First-principles data

Compound  Space group  System  measured  Theory  Density of states within about 0.2 eV of the Fermi level [states/eV per atom]  Mean Fermi velocity [10⁵ m/s]  Spin polarisation near the Fermi level [%]  Largest spin moment on one atom [μB]  Energy relative to the unstrained cell [meV/atom]  Mean in-plane stress, positive in tension [GPa]
AlFe  No. 74  +3% (001) biaxial strain, out-of-plane dimension fixed  unstrained AlFe (Pm-3m): ordered moment = 0 μB (for Fe)  r2SCAN+rVV10  0.568  3.874  -57.33  2.528  22.58  8.816